formula, space group, case, experiment, functional, remark, result
TiTe2, P63mc, +3% equibiaxial strain in (0001), -, r2SCAN+D3(BJ), -, density of states within about 0.2 eV of the Fermi energy 0.460 states/eV per atom; strain-induced change in total energy 11.74 meV per atom; half-trace of the in-plane stress tensor (compression negative) 2.314 GPa
Sn2TaTi3, P-3m1, -, -, hybrid DFT (HSE06), -, formation energy per atom -0.33 eV per atom
Al3GaInP5, Imm2, -, -, DFT (r2SCAN), -, lowest zone-centre optic mode frequency (negative when imaginary) 68.45 cm-1; mean high-frequency relative permittivity 8.133; orientationally averaged refractive index in the long-wavelength limit 2.852
AlInZr2, P4/mmm, +1% equibiaxial strain in (100), -, DFT (r2SCAN), -, computed VBM–CBM gap 0.00 eV
PbS2, Fd-3m, on the lattice of SnS2, -, hybrid DFT (HSE06), -, computed VBM–CBM gap 0.84 eV
BaAl2GaSi, I4mm, -, -, DFT (PBEsol), -, bulk modulus 61 GPa
AlGaSc2N4, P4mm, -, -, MACE-MPA-0 (machine-learned potential), -, mean atomic volume 10.5 Å3/atom
Ga2SbSe, P4/mmm, -, -, DFT (PBEsol), without LO-TO splitting, top zone-centre optical mode 194 cm-1
Sn3Ge2C, I-4m2, +2% [001] uniaxial strain, -, DFT (r2SCAN), -, mean ε_trans -0.581 %
CoFrF6, R-3, -, -, DFT (PBEsol), -, formation energy per atom -1.88 eV per atom
L12 Ni3Co, Pm-3m, -, "Ni3Co (Fm-3m): ordered moment 1.9 μB (for Co, neutron diffraction)", LAK, -, density of states within about 0.2 eV of the Fermi energy 1.428 states/eV per atom; ⟨vF⟩ 2.243 10⁵ m/s; spin polarisation near the Fermi level -85.00 %; largest atomic spin magnetic moment 2.110 Bohr magnetons
hcp Cd, -, -, volume 21.59 Å³/atom (diffraction), PET-OMAD-S (machine-learned potential), -, mean atomic volume 21.0 Å3/atom
Al2ZnMgSr, I-4m2, at the lattice parameters of SrMgZnGa2, -, hybrid DFT (HSE06), -, density of states within about 0.2 eV of the Fermi energy 0.360 states/eV per atom
frankdicksonite (BaF2), -, initial space group C2/m, band gap 10.6 eV, hybrid DFT (HSE06), -, computed VBM–CBM gap 8.74 eV
LaNiSi, I41md, -, -, DFT (PBEsol), -, lowest zone-centre optic mode frequency (negative when imaginary) 66.16 cm-1
NbYSr2O6, C2/m, at the lattice parameters of Sr2ScNbO6, "unstrained NbYSr2O6 (P21/c): band gap 3.9 eV (powder, diffuse reflectance)", BEEF-vdW, -, computed VBM–CBM gap 3.50 eV
ZnHgCdTe3, Imm2, -, -, DFT (PBEsol), -, computed VBM–CBM gap 0.22 eV
In3AlAsSb3, Cm, -, -, DFT (PBEsol), -, "G_VRH 23.74 GPa; polycrystalline Young's modulus (Hill) 61.16 GPa; max. Γ phonon freq. (computed cell) 318.1 cm-1; formation energy referenced to the I-42m phases of In4AsSb3 and Al4AsSb3 2.320 meV per atom; νH 0.288; theoretical Vickers hardness (Hv, empirical model) 3.585 GPa"
ScSe, P63/mmc, -, -, hybrid DFT (HSE06), -, density of states within about 0.4 eV of the Fermi energy 0.472 states/eV per atom; max. Γ phonon freq. (computed cell) 256.3 cm-1
MgRb2H4, I4/mmm, -, -, DFT (PBEsol), -, lowest zone-centre optic mode frequency (negative when imaginary) 77.77 cm-1; mean high-frequency relative permittivity 3.413; orientationally averaged refractive index in the long-wavelength limit 1.847; ne − no -0.047
GaCuMg2Se4, I-42m, -, -, PET-OMAD-S (machine-learned potential), -, mean atomic volume 23.7 Å3/atom
Ga2InSc2N5, C2/m, -, -, PET-OMAD-S (machine-learned potential), -, lowest zone-centre optic mode frequency (negative when imaginary) 96.67 cm-1
TaW2Mo3, P4/mmm, -, -, DFT (r2SCAN), -, ab-plane electron-phonon resistivity at room temperature 4.764 uOhm cm; 300 K lattice-scattering resistivity along c 5.369 uOhm cm; electron-phonon coupling constant λ 0.236; electron mean free path at room temperature 19.44 nm
Tl3H2F, I4/mmm, -, -, evGW0@r2SCAN, -, computed VBM–CBM gap 1.03 eV
SnHfSe2Te2, P-3m1, -, -, HSE06+D3(BJ), -, density of states within about 0.2 eV of the Fermi energy 0.123 states/eV per atom; G_VRH 26.24 GPa; polycrystalline Young's modulus (Hill) 64.71 GPa; c11 104.9 GPa; c12 26.38 GPa; c13 17.53 GPa
Rb2TiCl6, P-3m1, -, Rb2TiCl6 (Fm-3m): volume 27.13 Å³/atom (diffraction), r2SCAN+SOC, -, mean atomic volume 27.5 Å3/atom
HfGeO4, Pmmm, -, -, DFT (PBEsol), -, computed minimum direct band gap 1.207 eV
AlGa, P-6m2, on the lattice of MgGa, -, PBEsol+D3(BJ)+SOC, -, density of states within about 0.2 eV of the Fermi energy 0.437 states/eV per atom; ⟨vF⟩ 14.59 10⁵ m/s
W2Ti2N3, I4/mmm, -, -, DFT (PBEsol), -, electron-phonon resistivity at 300 K 18.1 uOhm cm
AlZnBaSi2, I-4m2, -, -, r2SCAN+SOC, -, formation energy per atom -0.29 eV per atom
CoCaOS, Cmc21, "+1.5% shear, axes [010] and [100]", -, vdW-DF-cx, -, net spin moment 0.00 μ_B/atom
PbIrNb, F-43m, -, -, DFT (LDA), doubtful, directionally averaged hole effective mass (harmonic mean) 0.690 mₑ